DFT results

* CuMnO2 [P-1]: r2SCAN average volume per atom 11 A^3/atom; vs lab value: CuMnO2 (C2/m): volume 11.38 Å³/atom (diffraction)
* ordered KSbS0.5Se1.5 [P1], pressure: 6 GPa: SevenNet-l3i5 (machine-learned potential) average volume per atom 25 A^3/atom
* La3Pd2Ge4 [C2/m], under uniaxial strain of -1% in the [010] direction: PBEsol average volume per atom 22 A^3/atom
* Si2H2Cl4 [P21/c], at 1 GPa: SevenNet-0+D3(BJ) (machine-learned potential) average volume per atom 21 A^3/atom